DFT results

hexagonal FeGaO3 [#194], spins parallel
functional: LDA+U
net magnetic moment μ: 1.0 μ_B/atom
experiment: FeGaO3 (orthorhombic Pc2_1n, Pna21): saturation moment per atom = 0.09 μB (ceramic, 5 K, vibrating sample magnetometry)

tetragonal ScMnFe2C [#123]
functional: HSE06
density of states N(E) averaged over approximately EF ± 0.2 eV: 0.337 states/eV per atom
spin polarization P close to the Fermi level: -9.25 %
largest atomic spin magnetic moment: 3.121 μB

hexagonal BaAl2In2O7 [#176], at 4.5 GPa
functional: HSEsol
volume: 13 Å^3/atom

tetragonal Pt9AuSn2 [#123], +3% biaxial strain in the (001) plane
functional: HSE06
volume: 16 Å^3/atom